DFT results

## rock-salt zinc telluride
PW91 results
volume: 23.9 Å³/atom
expt.: ZnTe (F-43m): volume 28.22 Å³/atom (diffraction)

## InAl5N6 (space group Cm)
WC results
theoretical band gap: 2.65 eV